Computed values

According to DFT-r2SCAN, monoclinic Sn2Na (space group C2/m, monoclinic) has a formation energy per atom of -0.19 eV/atom. Experiment gives it a formation enthalpy of -62.75 kJ/mol (298 K, acid solution calorimetry).
According to DFT-r2SCAN, K3CaV2O8 (space group C2/m) has a formation energy per atom of -2.52 eV/atom.
At the DFT-r2SCAN level, monoclinic GaCuMgCa (space group C2/m, monoclinic) shows a formation energy per atom of -0.23 eV/atom.
At the DFT-r2SCAN level, orthorhombic Ir3RhCr4 (space group Pmma, orthorhombic) shows a formation energy per atom of -0.21 eV/atom.